Simulation summary

CsPbRbS4Zn2 (Cm, No. 8) by r2SCAN → electron effective mass m* 0.51 m_0
O2SSc2 (P-3m1, No. 164), uniaxial [0001] strain of -1.5% by DSH → calculated direct band gap 4.422 eV
Sr-Ca-Ag-Al compound SrCa3Ag6Al2 (R3m, No. 160) by PBEsol → N(E) within ~0.4 eV of EF 0.507 states/eV per atom
CuO2Rb5Te (P4/mmm, No. 123) by HISS (remark: doubtful) → harmonic mean of the directional hole effective masses 2.432 m_0
As3Cd4Cu4P (I4mm, No. 107) by PET-OMAD-S (machine-learned potential) → lowest zone-center optical phonon frequency (negative if imaginary) 13.83 cm-1
Mn-Fe-Ir compound MnFeIr2 (I-4m2, No. 119) by WC → magnetic moment per atom 1.10 Bohr magnetons per atom
BaCaHP (P63mc, No. 186) by PBEsol → lowest zone-center optical phonon frequency (negative if imaginary) 60.58 cm-1, orientationally averaged electronic relative permittivity εr,∞ 6.375, orientationally averaged refractive index in the long-wavelength limit 2.525, optical anisotropy Δn (ne − no) 0.073
lithium hafnium nitride LiHf2N3 (P-3m1, No. 164) by LDA → electron effective mass m* 0.60 m_0
barium strontium niobium oxide Ba3SrNb2O9 (P-3m1, No. 164), uniaxial [11-20] strain of +3% by GLLB-SC → calculated electronic band gap 5.41 eV
AgCF3O3S (R-3, No. 148) by LDA → formation energy per atom -1.39 eV atom⁻¹
cubic Na3Sb, uniaxial [001] strain of -0.5% by TPSS → V/N 26.6 Å3/atom [measured: unstrained Na3Sb (P63/mmc): volume = 29.48 Å³/atom (diffraction)]
Mg-Ag-Ga compound Mg6AgGa (I4/mmm, No. 139) by SevenNet-0 (machine-learned potential) → B0 42 GPa